{"compound": "In2SbAs", "space_group": "P3m1", "method": "RPBE", "volume [Å³/atom]": 34.4}
{"compound": "tetragonal BaO6SrTi2", "space_group": "P4/mmm, No. 123", "method": "LDA", "computed smallest direct gap [eV]": 2.022, "lab value": "BaO6SrTi2 (alloy, Pm-3m): smallest direct gap 3.96 eV (film, optical transmittance)"}
{"compound": "Mg7Nb", "space_group": "Fm-3m", "method": "MACE-MPA-0 (machine-learned potential)", "volume [Å³/atom]": 21.4}
{"compound": "trigonal CdCu2O3", "space_group": "P3m1, No. 156", "method": "MACE-MPA-0 (machine-learned potential)", "remark": "without LO-TO splitting", "highest zone-center phonon frequency [cm-1]": 521}
{"compound": "tetragonal Cu2Ni2Rh", "space_group": "I4/mmm, No. 139", "method": "PET-OMat-S (machine-learned potential)", "lowest optical phonon at the zone centre (negative if imaginary) [cm⁻¹]": 99.67}
{"compound": "GeP", "system": "sheet, +0.5% biaxial strain in its plane", "method": "r²SCAN", "electron affinity [eV]": 3.99}
{"compound": "ZrTi3O8", "space_group": "C222", "method": "r2SCANh", "computed smallest direct gap [eV]": 3.460}
{"compound": "monoclinic ordered CdS0.75Se0.25", "space_group": "C2/m, No. 12", "system": "(001) plane strained biaxially by -0.5%", "method": "GGA-PBE", "computed band gap [eV]": 0.00}
{"compound": "cubic LiRhSc2", "space_group": "Fm-3m, No. 225", "method": "WC", "formation energy [eV/atom]": -0.54}
{"compound": "orthorhombic Ge2N2O", "space_group": "Cmc21, No. 36", "method": "MACE-MPA-0 (machine-learned potential)", "formation energy [eV/atom]": -0.64}
{"compound": "monoclinic Hf2O8TiV", "space_group": "Cm, No. 8", "method": "PBE+U", "remark": "doubtful", "hole mass (harmonic mean over directions) [m_e]": 6.155}
{"compound": "hexagonal BaPbSe6V2", "space_group": "P-6m2, No. 187", "system": "at 4 gigapascals", "method": "GGA-PBE", "volume [Å³/atom]": 22.8}